Cr3B4 in Immm, no. 71 was studied in DFT-r2SCAN, where its volume equals 7.8 Å³/atom. Measurements on it find a volume of 8.20 Å³/atom (diffraction).
Mn6S4SeTe in Cm, no. 8 (uniaxially strained by +0.5% along [001]) was studied in DFT-HSE06 (remark: not the ground state), where its longest distance from Se to its first shell of neighbours equals 2.595 Å and its mean transverse strain equals -0.180 %.
Within PET-OMat-S (machine-learned potential), Cr6AgSe8 in R-3, no. 148 is found to have a shear modulus (Hill average) of 33.01 GPa, a Young's modulus (Hill average) of 84.53 GPa, an elastic constant C11 of 94.34 GPa, an elastic constant C12 of 33.96 GPa, an elastic constant C13 of 41.62 GPa and an elastic constant C33 of 182.7 GPa.
Within DFT-r2SCAN, ordered Nb1.5Ta1.5HfC4 in P2/m, no. 10 is found to have a bulk modulus of 305 GPa.
Within DFT-HSE06, NbCrPt14 in P-1, no. 2 is found to have a calculated band gap of 0.00 eV.
Within MVS, CdSe in R-3m, no. 166 is found to have a calculated band gap of 1.90 eV. Measurements on CdSe (hexagonal (α)) find a band gap of 1.7 eV (direct).
Within DFT-PBEsol, TiGeO4 in I-4m2, no. 119 is found to have a volume of 11.0 Å³/atom.
C4H8N2O2Te in P-1 was studied in r2SCAN+D4, where its formation energy equals -0.12 eV/atom.
Within DFT-r2SCAN, CaHgAs in P63mc, no. 186 (using the CaAuAs cell parameters) is found to have a calculated band gap of 0.00 eV.
MnCdS2 in P-4m2, no. 115 was studied in r2SCAN+rVV10 (remark: not the ground state), where its net magnetic moment equals 1.25 μB/atom.
BaTi2O5 in Pnma (+1.5% biaxial strain in the (100) plane) was studied in DFT-r2SCAN, where its mean electron effective mass equals 2.22 m_e.
Within DFT-r2SCAN, FeCo2Ga4 in I4/mmm (-2.4% biaxial strain in the (001) plane) (remark: doubtful) is found to have a net magnetic moment of 0.04 μB/atom.
Mg2C in Fm-3m, no. 225 (uniaxially strained by -1% along [111]) was studied in DFT-HSE06, where its lattice constant a equals 5.403 Å, its density equals 2.554 g/cm³, its mean distance to the nearest neighbour equals 2.319 Å, its shortest distance from C to its first shell of neighbours equals 2.319 Å, its longest distance from C to its first shell of neighbours equals 2.346 Å and its mean transverse strain equals 0.245 %. As measured, unstrained Mg2C (cubic, Fm-3m) has a density of 2.503 g/cm³.
Within DFT-PBEsol, SrSnO3 in Imma, no. 74 (P = 5 GPa) is found to have a volume of 12.9 Å³/atom. Experiment gives SrSnO3 (Pnma) at ambient pressure a volume of 13.13 Å³/atom (diffraction).
Within DFT-r2SCAN, FeIr3Ni2 in Cmmm (on the lattice of FeCo3Ni2) is found to have a density of states within about 0.2 eV of the Fermi level of 0.972 states/eV per atom, a spin polarisation near the Fermi level of 11.36 %, a shear modulus (Hill average) of 214.4 GPa, a Young's modulus (Hill average) of 566.5 GPa, a largest spin moment on one atom of 2.500 μB and a Poisson's ratio (Hill average) of 0.321.
In4Ga3P3As4 in R3m, no. 160 was studied in DFT-r2SCAN, where its volume equals 24.9 Å³/atom.